Computed values

* Sc9Mg3O2 (P-3m1, no. 164), neutral Mg vacancy defect, Wyckoff position 2d (1/3, 2/3, 0.66), Mg-rich conditions: r²SCAN unrelaxed defect formation energy 2.73 eV
* m-ZrO2, Zr-site Mg neighboring O-site N: HSE06 metastable transition level ε(4+/3+) measured from the VBM 0.37 eV, metastable transition level ε(4+/3+) measured down from the CBM 4.84 eV, metastable transition level ε(0/-) measured from the VBM 2.60 eV, metastable transition level ε(0/-) measured down from the CBM 2.61 eV, metastable transition level ε(-/2-) measured from the VBM 2.61 eV, metastable transition level ε(-/2-) measured down from the CBM 2.59 eV
* hexagonal GaN, antisite Ga on the N sublattice: HSE06 (remark: further charges may be stable) emission FWHM at 300 K for electron capture in charge state +2 0.60 eV
* SrAs (P-62m, no. 189), Sr vacancy defect, Wyckoff position 3g (0.65, 0, 0.5), chemical potential limit giving the lowest defect formation energy: r2SCAN+rVV10 with HSE06 band edges defect formation energy of the -2 charge state for EF at the valence band edge 3.07 eV
* 4H-ZnS(10-10) surface (P63mc, no. 186), ZnS termination above Zn2S2, from the bulk band edges: HSE06 valence band maximum below the vacuum level 6.8 eV; vs expt.: ZnS (phase not stated): ionisation energy = 7.5 eV
* Zn2Si2AsP3 (C2, no. 5), Si-site Al: HSE06 transition level ε(0/-) measured from the VBM 0.04 eV, transition level ε(0/-) measured down from the CBM 1.86 eV
* Y3Ni4Al2 (C2/m), (001) surface, ending in Y over Ni: r²SCAN specific surface energy 1.3 J/m^2
* SrHg3(10-11) surface (P63/mmc, no. 194), Hg termination above Sr: r²SCAN tensile surface stress τ averaged over in-plane directions 0.6 N/m
* HfFe4Al8(101) surface (I4/mmm, no. 139), Al termination above HfFe2Al2: r²SCAN workfunction 4.2 eV
* umangite (Cu3Se2): r²SCAN formation energy -0.2 eV per atom; vs expt.: formation enthalpy = -94.6 kJ/mol (powder, 298.15 K, EMF)
* SrCuTeF (P4/nmm, no. 129), Te vacancy defect: r2SCAN with HSE06 band edges (remark: further charges may be stable) photoluminescence linewidth at 300 K for recombination of a valence-band hole with the defect in charge state -1 0.39 eV
* ScAuAl4Ge2 (R-3m), (10-11) surface, ending in Al over Ge: r²SCAN workfunction 4.6 eV
* AgAlTe2 (I-42d), (101) surface, ending in Te over Al, from the bulk band edges: HSE06 valence band maximum below the vacuum level 5.7 eV
* Y2C3 (I-43d, no. 220), dilute limit of As doping: r²SCAN (remark: it replaces C) ΔH_sol at saturation 3.27 eV, relaxation volume ΔV_rel 12.2 Å³ per solute atom, strongest impurity–vacancy binding energy (vacancy on a neighbouring site) 3.61 eV
* LaTa3O9 (C2/m, no. 12), antisite Ta on the La sublattice: HSE06 (remark: further charges may be stable) transition level ε(2+/+) measured from the VBM 3.14 eV, transition level ε(2+/+) measured down from the CBM 0.65 eV
* wurtzite InSb, interstitial H atom, in the growth regime where the defect forms most readily: r2SCAN+rVV10 with HSE06 band edges ΔHf (EF = E_VBM + Eg/2) 1.76 eV